Computed values

- Cs$_{2}$TeCl$_{6}$ in Fm-3m, No. 225, (111) surface, t$_{film}$ = 17.4 Å: DFT-PBE electron affinity 3.4 eV
- anatase-type SnO$_{2}$: revPBE+D3(BJ) calculated band gap 1.1 eV [experiment: SnO2 (P42/mnm): band gap = 3.6 eV (300 K, optical)]